Calculated properties

compound & symmetry & case & functional & remark & result & experimental value \\
\hline
alpha-rhombohedral B & - & strained +3.6% in shear between [1-100] and [0001] & PBEsol & - & avg. NN distance r$_{NN}$ 1.720 angstrom; minimum first-shell coordination distance d$_{min}$ of B 1.643 angstrom; d$_{max}$ from B to its first coordination shell 1.993 angstrom & - \\
ZrS$_2$ & Fm-3m & - & LDA+SOC & - & mean magnitude of the group velocity on the Fermi surface 3.217 10⁵ m/s & - \\
Ni$_4$MnFe$_3$ & I4/mmm & - & PBEsol & - & magnetic moment per atom 1.70 μB per atom & - \\
PtCu$_6$Al & R-3m & - & SevenNet-l3i5 (machine-learned potential) & - & average volume per atom 12.6 Å^3/atom & - \\
ScN & P6$_3$/mmc & (0001) biaxial strain, ε = -0.75% & PBE0 & - & theoretical lowest direct band-gap energy E$_{dir}$ 2.929 eV & unstrained ScN (rock-salt, Fm-3m): smallest direct gap = 2.1 eV \\
RuPdSi$_2$ & P2$_1$ & - & SCAN & doubtful: it includes the strain energy of another functional's geometry & formation energy -0.62 eV atom⁻¹ & - \\
PbTiO2S & P4/mmm & - & WC & - & theoretical lowest direct band-gap energy E$_{dir}$ 0.260 eV & - \\
alpha-Sn2P2O7 & P21/c & +3% biaxial strain in the (001) plane, other dimensions held & PET-OMat-S (machine-learned potential) & - & strain energy 5.187 meV/atom; mean in-plane stress (negative in compression) 1.568 GPa & - \\
δ3-MoN & - & (0001) biaxial strain, ε = -1.2% & PBE & - & average volume per atom 10.0 Å^3/atom & unstrained MoN (P63mc): volume = 10.01 Å³/atom (diffraction) \\
W3ReS2Se6 & P3m1 & - & LDA & - & near-Fermi-level density of states (DOS, window half-width ≈ 0.4 eV) 0.236 states/eV per atom & - \\
alpha-BiB$_3$O$_6$ & - & - & mBJ & - & theoretical electronic band gap 5.28 eV & band gap = 4.55 eV (single crystal) \\
cubic LaAlO$_3$ & - & (001) biaxial strain, ε = -1.5% & PBEsol & - & average volume per atom 10.5 Å^3/atom & unstrained LaAlO3 (Pm-3m): volume = 11.08 Å³/atom (diffraction) \\
CoNi$_3$Si$_8$ & Cmmm & +2% strain along the [001] axis, no transverse cell relaxation & PBE & - & avg. NN distance r$_{NN}$ 2.334 angstrom; minimum first-shell coordination distance d$_{min}$ of Si 2.316 angstrom; d$_{max}$ from Si to its first coordination shell 2.747 angstrom & - \\
CaFeSi$_2$O$_6$ hedenbergite & - & - & r²SCAN & - & minimum first-shell coordination distance d$_{min}$ of Si 1.592 angstrom; d$_{max}$ from Si to its first coordination shell 1.687 angstrom & - \\
Ta$_2$WMo$_2$ & Fmmm & (001) biaxial strain, ε = +1.5% & PBEsol & - & d$_{max}$ from W to its first coordination shell 2.823 angstrom; out-of-plane strain ε$_⊥$ for the (001) orientation -1.422 % & - \\
2H-CuGaO$_2$ & - & (0001) biaxial strain, ε = -1.5% & PBEsol & - & strain energy 4.510 meV/atom; mean in-plane stress (negative in compression) -4.697 GPa & - \\
K$_2$TeOF$_4$ & Cmcm & - & r²SCAN & - & cell length a 6.247 angstrom; unit-cell edge length b 13.40 angstrom; c 6.624 angstrom; density 3.568 g cm⁻³; avg. NN distance r$_{NN}$ 2.169 angstrom & a = 6.3, b = 13.989, c = 6.517 Å (diffraction, on the paper's own axes) \\
ordered Sc$_{0.5}$Ga$_{0.5}$N & P3m1 & - & PET-OMAD-S (machine-learned potential) & - & lowest optical phonon frequency at Γ (imaginary shown as negative) 142.5 1/cm & - \\
Cs$_2$O & R-3m & ε_[1-100] = +1.5%, uniaxial & LDA & - & theoretical electronic band gap 0.40 eV & Cs2O (R-3m): band gap = 2.0 eV (n-type) \\
WMo₂ReS₈ & Pmm2 & ε_[001] = +0.75%, uniaxial & PBE+D3(BJ) & - & average volume per atom 17.3 Å^3/atom & - \\
Ni$_3$Al & Fm-3m & external pressure of 12 GPa & LDA & - & average volume per atom 10.1 Å^3/atom & - \\
Ti$_2$CO$_6$ & C222 & - & PBE+U & doubtful & effective mass of electrons 1.84 m_e & - \\
HfMoSi & Pnma & - & PET-OMat-S (machine-learned potential) & - & average volume per atom 16.6 Å^3/atom & - \\
hexagonal La$_2$O$_3$ & P-3m1 & ε_[11-20] = +3%, uniaxial & GW (G₀W₀@PBE) & - & theoretical lowest direct band-gap energy E$_{dir}$ 5.280 eV & La2O3 (C-form, Ia-3): optical gap = 5.6 eV (film, onset of strong absorption, UV absorption edge) \\